Simulation summary

## Nb2WO6(SeO3)2 (R-3), no spin
HSE06+D3 results
mean atomic volume: 14 Å3/atom

## Ba2ZnSb2 (#72)
DFT-r2SCAN results
mean atomic volume: 36 Å3/atom
measured: volume = 35.37 Å³/atom (200 K, diffraction)

## VMoOsRh (#10)
DFT-r2SCAN results
mean atomic volume: 14 Å3/atom

## SrAl2Te4 (#97)
r2SCAN+rVV10 results
mean atomic volume: 33 Å3/atom

## Ba2FeTiO6 (#123)
r2SCAN+U results
mean atomic volume: 13 Å3/atom

## LaHTe (#194)
r2SCAN+rVV10 results
mean atomic volume: 23 Å3/atom

## Y2CuO2I3 (P21/m)
r2SCAN+rVV10 results
mean atomic volume: 25 Å3/atom

## TaVO5 (C2/c)
r2SCAN+rVV10 results
mean atomic volume: 14 Å3/atom
measured: TaVO5 (Pnma): volume = 16.19 Å³/atom (diffraction)